Compound; Space group; Case; lab value; Functional; Remark; Result
CaAu4Ge2; Cmmm; -; -; r²SCAN; -; "Fermi velocity (RMS average) 8.87 10⁵ m/s; plasma frequency for light polarized along a 6.36 eV; b-axis plasma frequency 6.20 eV; ωp,c 5.58 eV"
Ba2Sc2O5; #46; -; -; r²SCAN; -; mean atomic volume 16.3 Å³/atom
β-KSiH3; Pnma; -; -; HSE06; -; calculated E_gap 3.30 eV
CaMgF4; #15; -; -; r²SCAN; -; ε(0) 7.0
α-MnMoO4; C2/m; -; highest zone-centre phonon 944 cm⁻¹ (powder, Raman spectroscopy); harmonic phonons (r2SCAN+U+rVV10, with PBEsol+U's Born charges); -; "softest zone-centre optic mode frequency (r²SCAN+U, negative when imaginary) -24 cm-1; ω_max(Γ) (r2SCAN+U, no LO-TO splitting) 953 cm-1; lowest phonon frequency at cell-doubling wave vectors (r2SCAN+U, negative if imaginary) -56 cm-1; r2SCAN+U most negative phonon frequency (0 if no imaginary modes) -56 cm-1; upper limit of the r²SCAN+U phonon spectrum 989 cm-1"
Li6Cd3In; P21/m; -; -; r²SCAN; -; E_f -0.26 eV per atom
popovite (Cu5O2(AsO4)2); -; temperature: 300; -; r2SCAN+U; without scattering by spins; "r2SCAN+U Boltzmann-transport lattice thermal conductivity κl along the highest-κ direction at 300 K 2.89 W m⁻¹ K⁻¹; r2SCAN+U BTE mean phonon thermal conductivity at 300 K neglecting phonon-isotope scattering 1.93 W m⁻¹ K⁻¹; r2SCAN+U phonon thermal conductivity in the a direction at 300 K from Boltzmann transport theory 1.40 W m⁻¹ K⁻¹; b-axis κL at 300 K from the phonon BTE with r2SCAN+U 2.25 W m⁻¹ K⁻¹; κph ∥ c (300 K, BTE, r2SCAN with Hubbard U) 1.68 W m⁻¹ K⁻¹"
Sc5Rh; C2/m; -; -; PBEsol; -; "mass density 4.28 g/cc; energy above the lowest-energy combination of other phases 55 meV atom⁻¹; DOS at EF 1.34 per eV per atom"
Cd2SeS; P3m1; -; -; r²SCAN; -; E_f -0.78 eV per atom
double perovskite Sm2MgTiO6; -; -; -; r2SCAN+U; -; bulk modulus B 173 GPa
orthorhombic ZnGeN2; -; -; -; G0W0@r2SCAN, before the exciton; -; calculated fundamental gap from G0W0 without electron–hole interaction 3.45 eV
Mn2GeO4; Fd-3m; -; -; r2SCAN+U; -; net magnetization 0.00 Bohr magnetons per atom
HfZrN2; #166; -; -; r²SCAN; -; "Fermi velocity (RMS average) 9.47 10⁵ m/s; plasma frequency for light polarized along a 8.18 eV; b-axis plasma frequency 8.18 eV; ωp,c 7.16 eV"
Gd3MgO; Pm-3m; temperature: 300, mass of: Mg, mass: 157.2; -; Boltzmann equation in r2SCAN, with Mg's mass set to 157.2; -; "mean relative phonon linewidth at 300 K (BTE, r2SCAN, one element's mass changed) 1.40 %; wave-like tunneling fraction of the lattice thermal conductivity at 300 K from the Boltzmann transport equation in r2SCAN with the mass of one element altered 1.77 %; r2SCAN BTE 4ph share of heat-carrying phonon scattering at T = 300 K with mass substitution on one element 7.1 %; phonon mean free path at 50% cumulative lattice thermal conductivity at 300 K (BTE, r2SCAN, one element's mass changed) 23.6 nm"
witherite (BaCO3); Pnma; temperature: 300; thermal conductivity 2.3 W/(m K) (polycrystal, 99% dense, 308 K, steady state); Boltzmann equation in the hybrid HSE06; -; "average κL at 300 K (HSE06, BTE) 2.05 W m⁻¹ K⁻¹; κL along the lowest-κ direction at 300 K (HSE06, BTE) 1.97 W m⁻¹ K⁻¹; κph anisotropy ratio (max/min, 300 K, HSE06-BTE) 1.06; phonon ⟨Γ/ω⟩ at 300 K (HSE06, BTE) 5.36 %; fractional contribution of the wave-like channel to κph at T = 300 K (BTE, HSE06 force constants) 10.41 %"
CuSb; #194; -; -; r2SCAN+rVV10, quasi-harmonic to first order; -; "average linear thermal expansion coefficient from 300 to 1000 K calculated with r2SCAN 16.3 ×10⁻⁶ K⁻¹; αV BT (300 K, r²SCAN) 4.54 MPa/K; r2SCAN Grüneisen parameter γ at 300 K 2.13; vdW-corrected r2SCAN CLTE at T = 300 K, averaged over the three axes 15.87 ×10⁻⁶ K⁻¹"